## Mg1 Pb1 Pd6 (P4/mmm)
r²SCAN results
mean atomic volume: 16.1 Å^3/atom

## Cd1 F1 O2 Sb1 (P2_1/c)
HSEsol results
enthalpy of formation: -1.58 eV atom⁻¹

## Mn2GaAl (Pmmm)
r²SCAN results
mean atomic volume: 14.0 Å^3/atom

## As2 Ga3 Li1 Te2 (P-4m2)
r²SCAN results
mean atomic volume: 26.0 Å^3/atom

## MgCuSn (F-43m)
RPBE results
energy of hydrogen adsorption with the revised Perdew–Burke–Ernzerhof (RPBE) functional: -0.24 eV

## Zr3C (R-3m)
r²SCAN results
total magnetic moment per atom: 0.00 μB per atom

## Ac3 N2 (R-3m), neutral missing N atom
r²SCAN results
total magnetic moment change ΔM upon vacancy formation: 0.00 μ_B

## Cd1 Cu2 Se2 Si1 Te2 (Fmm2), (001) slab
r2SCAN+rVV10 results
γ_surf: 0.44 J/m^2

## Ca1 In2 P2 (P6_3/mmc), (10-10) slab
r²SCAN results
work function Φ: 3.42 eV

## Li1 Sc1 Zn17 (R3m)
r2SCAN+rVV10 results
mass density: 6.87 g/cm3
decomposition energy (negative if stable): 22 meV atom⁻¹
cohesive energy (E_coh): 1.94 eV atom⁻¹
density of states at the Fermi energy: 0.26 per eV per atom

## Ag1 Ge1 Sc1 (P6_3/mmc), (13-40) slab
r²SCAN results
γ_surf: 0.94 J/m^2

## B8 Rh18 Sn1 Zn10 (Amm2), no spin
r²SCAN results
mean atomic volume: 12.3 Å^3/atom
experiment: B8 Rh18 Sn1 Zn10 (P4/mbm): volume = 12.20 Å³/atom (diffraction)

## Nd4 Te3 Zn1 (Cmmm)
r2SCAN+rVV10 results
mass density: 6.91 g/cm3
decomposition energy (negative if stable): 20 meV atom⁻¹
density of states at the Fermi energy: 0.38 per eV per atom

## greenockite (cadmium sulphide)
HSE06 results
calculated minimum direct band gap: 2.18 eV
calculated band gap with SOC: 2.16 eV
mass density: 4.70 g/cm3
decomposition energy (negative if stable): -432 meV atom⁻¹
experiment: band gap = 2.42 eV (hexagonal), band gap = 2.4 eV (295 K), density = 4.82 g/cm³ (hexagonal, 298 K)

## titanium triselenide (P2_1/m)
r2SCAN+D4 results
enthalpy of formation: -0.97 eV atom⁻¹

## Mg2AuGa (Fm-3m)
r²SCAN results
bulk modulus: 72 GPa

## V9Fe3Ga4 (Pm)
r²SCAN results
mass density: 7.24 g/cm3
decomposition energy (negative if stable): 44 meV atom⁻¹
cohesive energy (E_coh): 4.41 eV atom⁻¹
density of states at the Fermi energy: 0.63 per eV per atom

## N12 Pt1 Ta11 (R32), (10-10) slab
r²SCAN results
work function Φ: 4.62 eV

## monoclinic Nb6C5
r²SCAN results
shear modulus μ: 168 GPa
Young's modulus E: 412 GPa

## scandium tantalate (Pbcn)
r²SCAN results
calculated E_gap: 3.71 eV

## Be2 Cu1 Ga1 S4 (I-42m)
r2SCAN+rVV10 results
mean atomic volume: 16.3 Å^3/atom

## Mg1 O48 Pb15 Sb8 Tm8 (P1)
r2SCANh results
remark: 4f levels left out
calculated E_gap: 4.07 eV

## As8 In8 O1 S31 (P1)
HSEsol results
calculated band gap with SOC: 3.03 eV
mass density: 3.46 g/cm3
decomposition energy (negative if stable): 85 meV atom⁻¹

## Ga2 Mg3 Sr1 (C2/m)
HSE06 results
calculated E_gap: 0.00 eV

## YGaN2 (Pna21)
r²SCAN results
shear modulus μ: 46 GPa
Young's modulus E: 126 GPa

## Sb3 Te2 (R-3m)
r2SCAN+rVV10 results
mean atomic volume: 31.3 Å^3/atom

## Sc5Hf5Si6 (Amm2)
r2SCAN+rVV10 results
mean atomic volume: 18.9 Å^3/atom

## Pd1 Tm1 Y1 (Pnma), (001) slab
r²SCAN results
γ_surf: 1.11 J/m^2

## Ti3O3N2 (Cmcm)
HSE06 results
calculated minimum direct band gap: 2.90 eV
mass density: 4.03 g/cm3
decomposition energy (negative if stable): 13 meV atom⁻¹

## N1 O2 Pr1 Zr1 (P2_1/c)
r²SCAN results
mean atomic volume: 13.9 Å^3/atom

## ordered Cd0.2Zn0.8S (I-4)
r²SCAN results
calculated minimum direct band gap: 2.38 eV
experiment: Cd0.2Zn0.8S (alloy, F-43m): band gap = 3.25 eV (film, 190 nm, optical absorption)

## FeTiO3 (P-1)
r2SCAN+U+rVV10 results
shear modulus μ: 67 GPa
Young's modulus E: 180 GPa